First-principles data

Calculations on AgGaSSe (R3m, No. 160) with optB88-vdW yield a density of states within about 0.2 eV of the Fermi level of 0.910 states/eV per atom and a mean Fermi velocity of 3.193 10⁵ m/s.
With MACE-MPA-0 (machine-learned potential), we obtain for Ca2TiSnO6 (Fm-3m) (remark: doubtful: the cell is unstable against strain in DFT) an elastic constant C11 of 310.5 GPa, an elastic constant C12 of 93.37 GPa and an elastic constant C44 of -316.1 GPa.
Calculations on HfTiN2 (P-6m2) (-1% biaxial strain in the (11-20) plane) with DFT (PBEsol) yield a calculated band gap of 0.00 eV.
Calculations on CdZn2O3 (P63mc) with DFT (r2SCAN) yield a calculated smallest direct gap of 0.545 eV.
Calculations on YScGaN3 (P3m1, No. 156) with DFT (PBEsol) yield a volume of 11.6 Å³/atom.
With DFT (PBEsol), we obtain for Ga3NAs2 (I-4m2) (on the lattice of Al3NAs2) an elastic constant C44 of 58.56 GPa, a Poisson's ratio (Hill average) of 0.300, a longitudinal speed of sound in a polycrystal of 5.389 km/s, a transverse speed of sound in a polycrystal of 2.882 km/s and an elastic Debye temperature of 367.8 K.
With PBE+D3(BJ), we obtain for TiReS3Se (P3m1) (-3% biaxial strain in the (0001) plane, other dimensions held) a largest spin moment on one atom of 0.206 μB, an energy relative to the unstrained cell of 19.05 meV/atom and a mean in-plane stress, positive in tension of -5.162 GPa.
With DFT (PBEsol), we obtain for a free-standing 2D crystal of GeBi2Te4 a calculated band gap of 0.28 eV.
Calculations on InBAs2 (R3m, No. 160) with DFT (PBEsol) yield a formation energy of 0.26 eV/atom.
Measurements on Al3Ni2 (P-3m1) find a = 4.036, c = 4.9 Å and a density of 4.9 g/cm³. Calculations on delta-Al3Ni2 (P-3m1) with DFT (PBEsol) yield a lattice constant a of 3.998 Å, a lattice constant c of 4.874 Å, a density of 4.880 g/cm³ and a mean distance to the nearest neighbour of 2.420 Å.
Measurements on unstrained SiO2 (P3221) find a volume of 12.58 Å³/atom (298 K, diffraction). Calculations on α-quartz SiO2 (P3221) (-2% uniaxial strain along [0001]) with DFT (PBEsol) yield a volume of 12.7 Å³/atom.
With DFT (PBEsol), we obtain for cubic PbZrO3 (Pm-3m) (remark: without LO-TO splitting) a highest zone-center phonon of 556 cm-1.